compound  space group  case  experiment  method  result
Ba₂GeSe₄  P2₁/m, no. 11  Sn_Ge, 1/4 substitution  -  LDA  calculated largest gap near E_F 1.317 eV; calculated gap between the highest occupied and lowest unoccupied levels 1.317 eV
Ge5Si11  Cm  P substituting for Si (site 11 of 11), 1 in 22  -  GFN1-xTB (tight binding)  calculated largest gap near E_F 0.373 eV; calculated gap between the highest occupied and lowest unoccupied levels 0.000 eV
gold indium telluride AuInTe₂  Pbcn, no. 60  Va_Te⁰, supercell of 32 atoms  -  r²SCAN+D3(BJ)  calculated largest gap near E_F 0.513 eV; calculated gap between the highest occupied and lowest unoccupied levels 0.513 eV
lithium thallium aluminum selenide Li₂TlAlSe₄  I-4, no. 82  -  -  SOGGA  calculated largest gap near E_F 1.515 eV; calculated gap between the highest occupied and lowest unoccupied levels 1.515 eV
ordered PbS₀.₅Se₀.₅  Pm, no. 6  Va_Pb⁰ (site 1 of 6), supercell of 24 atoms  undoped PbS0.5Se0.5 (alloy, Fm-3m): band gap = 0.33 eV (300 K)  HSE06  calculated largest gap near E_F 0.677 eV; calculated gap between the highest occupied and lowest unoccupied levels 0.000 eV
tin tungsten oxide SnWO₅  C2, no. 5  In_Sn, 1/4 substitution  -  WC  calculated largest gap near E_F 2.127 eV; calculated gap between the highest occupied and lowest unoccupied levels 0.031 eV
magnesium lead selenide MgPb₇Se₈  P-1, no. 2  Pb_Se⁰ (site 3 of 4), supercell of 32 atoms  -  HSE06  calculated largest gap near E_F 0.298 eV; calculated gap between the highest occupied and lowest unoccupied levels 0.298 eV; net spin magnetization integrated over the cell 2 μB; maximum spin magnetic moment on a single atom 0.453 μB
cesium rhodium oxide Cs₄RhO₄  C2/m, no. 12  N_O, 1/16 substitution  -  HSE12  calculated largest gap near E_F 2.168 eV; calculated gap between the highest occupied and lowest unoccupied levels 2.168 eV; net spin magnetization integrated over the cell 9 μB; maximum spin magnetic moment on a single atom 1.755 μB
strontium palladium fluoride SrPdF₆  R-3, no. 148  -  -  r²SCAN+rVV10  calculated largest gap near E_F 2.700 eV; calculated gap between the highest occupied and lowest unoccupied levels 2.700 eV
Mo₃WS₂Te₆  Pmm2, no. 25  S_Te⁰ (site 1 of 3), supercell of 24 atoms  -  PBE0  calculated largest gap near E_F 1.643 eV; calculated gap between the highest occupied and lowest unoccupied levels 1.643 eV
zinc rhenium fluoride ZnReF₆  R-3, no. 148  O_F, 4.17% O-doped  -  HSE06  calculated largest gap near E_F 2.682 eV; calculated gap between the highest occupied and lowest unoccupied levels 2.682 eV; net spin magnetization integrated over the cell 9 μB; maximum spin magnetic moment on a single atom 1.815 μB
Bi₃Sb₃Se₂Te₇  Cm, no. 8  -  -  evGW0@PBEsol  calculated largest gap near E_F 0.654 eV; calculated gap between the highest occupied and lowest unoccupied levels 0.654 eV
Cd₂GeAs₄  Pnma, no. 62  -  -  SCAN+rVV10  calculated largest gap near E_F 0.247 eV; calculated gap between the highest occupied and lowest unoccupied levels 0.247 eV
Al₇InP₄As₄  Pm, no. 6  Te_P (site 2 of 4), 1/16 substitution  -  mTASK  calculated largest gap near E_F 2.542 eV; calculated gap between the highest occupied and lowest unoccupied levels 0.000 eV
Al₆NAsSb₄  C2, no. 5  Te_Sb (site 1 of 4), 6.25% Te-doped  -  HSE06  calculated largest gap near E_F 0.294 eV; calculated gap between the highest occupied and lowest unoccupied levels 0.000 eV
Pd₃K₃Rb₃SiC₅  P31m, no. 157  middle dopant pair  -  HSE06  calculated largest gap near E_F 1.216 eV; calculated gap between the highest occupied and lowest unoccupied levels 1.216 eV